DFT results

Formula  Symmetry  System  Method  Remark  Result  observed
ordered Ta₀.₂₅Nb₀.₇₅Se₂  P2/m  +1.5% biaxial strain in the (100) plane, other dimensions held  PBE  -  electronic density of states near the Fermi level (within about 0.4 eV) 0.648 states/eV per atom  -
Ag₃Hg₂Zr₃  Pmm2  -  PBEsol  -  cell parameter a 4.956 Å; b-axis length 5.871 Å; cell parameter along the c axis 5.351 Å; ρ 10.65 g/cc; mean nearest-neighbour (NN) spacing 2.901 Å; minimum first-shell distance around Ag 2.850 Å  -
ordered In₀.₅Al₁.₅O₃  R3  +1.5% biaxial strain in the (10-10) plane  PBE0@PBE  -  calculated smallest direct gap 5.810 eV  -
AuNi₃PtZn₃  P4̄m2  +1.6% biaxial strain in the (100) plane  LDA  doubtful: the average over energy may be far from the value at the Fermi level itself, and can even change the other way  electronic density of states near the Fermi level (within about 0.2 eV) 0.679 states/eV per atom  -
CN₃Ti₈  C222  +3.6% biaxial strain in the (001) plane  LDA  -  electronic density of states near the Fermi level (within about 0.4 eV) 0.519 states/eV per atom; strain energy E_s 29.64 meV per atom; mean in-plane stress σ_∥ (positive = tensile) 10.41 GPa  -
Ge₂MgSb₄Sn  Cm  -1.5% uniaxial strain along [010]  LDA  -  electronic density of states near the Fermi level (within about 0.2 eV) 0.399 states/eV per atom; stress along the uniaxial loading direction (positive for tension) -1.871 GPa  -
SeTeW  P6₃mc  -2.25% biaxial strain in the (0001) plane, other dimensions held  PBE+D3(BJ)  -  static dielectric constant ε_0 16.4  -
Ge₂Si₄VW₂  C2/m  -  PET-OMAD-S (machine-learned potential)  without LO-TO splitting  top zone-centre optical mode 390 cm⁻¹  -
HfNiRuSi₂  I4̄m2  -  PET-OMat-S (machine-learned potential)  -  lowest Γ-point phonon frequency excluding acoustic modes (imaginary reported as negative) 102.1 cm⁻¹  -
ordered Ge₀.₅Si₀.₅O₂  Pc  +1% uniaxial strain along [010]  CHGNet 0.3.0+D3(BJ) (machine-learned potential)  -  cell volume per atom 14.5 Å3/atom  -
CdZn5STe5  P3m1  -  HSE06@PBE  -  calculated smallest direct gap 1.038 eV  -
rock salt titanium(III) nitride  Fm3̄m  -1% uniaxial strain along [110]  PET-OMAD-S (machine-learned potential)  -  cell volume per atom 9.2 Å3/atom  unstrained TiN (Fm-3m): volume = 9.49 Å³/atom (diffraction)